First-principles data

We ran optB88-vdW on L12 Pt3Ni (Pm-3m) and found that its volume is 15 Å³ per atom.
We ran HSE06 on HfW (P2_1/m) (lattice fixed to that of TiW) and found that its density of states within about 0.2 eV of the Fermi level is 0.645 states/eV per atom and its mean Fermi velocity is 5.255 10⁵ m/s.
We ran r²SCAN on SrPbO3 (R-3) and found that its lowest optical phonon at the zone centre (negative if imaginary) is 100.5 cm⁻¹, its mean electronic relative permittivity is 4.335, its long-wavelength refractive index (mean over directions) is 2.082 and its birefringence (extraordinary less ordinary index) is -0.194.
We ran vdW-DF2 on K2CdBr2Cl2 (C2/m) and found that its energy of formation is -1.7 eV per atom.
When SrGeBr6 (Fm-3m) is calculated with HISS, the lowest optical phonon at the zone centre (negative if imaginary) is -35.60 cm⁻¹.
When In5P4Sb (Imm2) ((100)-plane biaxial strain: -3.6%, cell clamped out of plane) is calculated with MACE-MPA-0 (machine-learned potential) (remark: without LO-TO splitting), the top optical phonon is 356 cm⁻¹.
When PdPtGe (F-43m) is calculated with GGA-PBEsol, the volume is 16 Å³ per atom.
We ran GGA-PBEsol on Pb2CdS2Se (P-3m1) (at 2 GPa) (remark: without LO-TO splitting) and found that its top optical phonon is 248 cm⁻¹.
We ran HSEsol on TiVSi (P4/nmm) (remark: doubtful: the cell is unstable against strain in DFT) and found that its elastic constant C11 is 213.2 GPa, its elastic constant C12 is 227.4 GPa, its elastic constant C13 is 94.86 GPa, its elastic constant C33 is 410.5 GPa and its elastic constant C44 is 116.4 GPa.
We ran PBEsol+D3(BJ) on BeZn3Te4 (P-43m) ((111)-plane biaxial strain: +0.75%) and found that its static permittivity is 11.
When FeGeF6 (R-3) is calculated with LDA+U, the net moment is 0.5 μB per atom.
When BaAlGaB2O7 (R3) (ε_[11-20] = +1.2%, uniaxial) is calculated with DD-RSH-CAM, the calculated band gap is 8.9 eV.
We ran PET-OMAD-S (machine-learned potential) on KAgSe (P4/nmm) and found that its lowest optical phonon at the zone centre (negative if imaginary) is 46.54 cm⁻¹.
When YRh2Sn (I4/mmm) is calculated with PBEsol+SOC, the calculated band gap is 0.0 eV.
Measurements on SrO (rock salt, Fm-3m) find a bulk modulus of 86.16 GPa (single crystal, 298 K, isothermal, ultrasonic pulse). When SrO (P6_3/mmc) is calculated with PET-OMAD-S (machine-learned potential), the bulk modulus is 87 GPa.
When PbSn2ZnTe4 (C2/m) is calculated with PET-MAD-S 1.6 (machine-learned potential), the shear modulus (Hill average) is 12.29 GPa, the Young's modulus (Hill average) is 33.43 GPa, the Poisson's ratio (Hill average) is 0.360, the longitudinal speed of sound in a polycrystal is 2.853 km/s, the transverse speed of sound in a polycrystal is 1.334 km/s and the elastic Debye temperature is 142.8 K.
When Pd4Al3Ga (Im-3m) is calculated with r2SCAN+rVV10, the density of states within about 0.4 eV of the Fermi level is 0.291 states/eV per atom and the energy of mixing from PdAl and PdGa in the Pm-3m structure is 2.814 meV/atom.
When MgHg3S2SeTe (Cm) is calculated with GGA-PBEsol, the bulk modulus is 42 GPa.
We ran r²SCAN on La3YAg4Te8 (P1) and found that its hole mass (harmonic mean over directions) is 0.498 m_e, its highest zone-centre vibration of the computed cell is 174.2 cm⁻¹ and its energy of mixing from YAgTe2 and LaAgTe2 in the P212121 structure is 3.526 meV/atom.
When Cd3Zn4Se7 (R3m) (-1% biaxial strain in the (0001) plane) is calculated with HSE06, the lattice constant a is 4.114 Å, the lattice constant c is 72.36 Å, the density is 5.409 g/cm³, the mean distance to the nearest neighbour is 2.509 Å, the shortest distance from Cd to its first shell of neighbours is 2.603 Å and the longest distance from Cd to its first shell of neighbours is 2.645 Å.
Measurements on unstrained Zn2GeO4 (R-3) find a band gap of 4.9 eV (300 K). We ran HSE06 on Zn2GeO4 (Pbam) (lattice fixed to that of Zn2SiO4) and found that its calculated band gap is 4.0 eV.
We ran PET-OMat-S (machine-learned potential) on Sn2Ge3Si3 (Cm) and found that its energy of formation is 0.1 eV per atom.
Measurements on Ag3PS4 (Pmn21) find a band gap of 2.43 eV (powder, diffuse reflectance). When Ag3PS4 (I-42m) is calculated with HISS, the calculated smallest direct gap is 3.008 eV.
We ran HSE12+SOC on CaInI3 (Cmcm) and found that its calculated smallest direct gap is 3.877 eV.
When CaCdSi2N4 (I-4) is calculated with r²SCAN, the mean electron mass is 0.34 electron masses.
When Ga4C3 (R-3m) ((0001)-plane biaxial strain: +0.8%) is calculated with HSE06, the strain normal to the (0001) plane is -0.357 %.
We ran rVV10 on Ti6Ga2BC (Fm-3m) and found that its volume is 15 Å³ per atom.
We ran PBEsol+D3(BJ) on Mg2Cd3Se2Te3 (Imm2) (at 2 GPa) and found that its volume is 29 Å³ per atom.
When unstrained EuC2 (C2/c) is measured, the highest zone-centre phonon is 1837 cm⁻¹ (powder, Raman). We ran GGA-PBEsol on EuC2 (I4/mmm) ((001)-plane biaxial strain: +3%, cell clamped out of plane) (remark: without LO-TO splitting) and found that its top optical phonon is 1748 cm⁻¹.
We ran HSE06 on CdRh2Al (Fm-3m) (on the lattice of CdRh2In) (remark: without LO-TO splitting) and found that its top optical phonon is 196 cm⁻¹.
When Mo5Sn (Cmmm) is calculated with HISS, the density of states within about 0.2 eV of the Fermi level is 0.735 states/eV per atom.
We ran r²SCAN on Ga3BN2P2 (P-4m2) and found that its calculated band gap is 0.5 eV.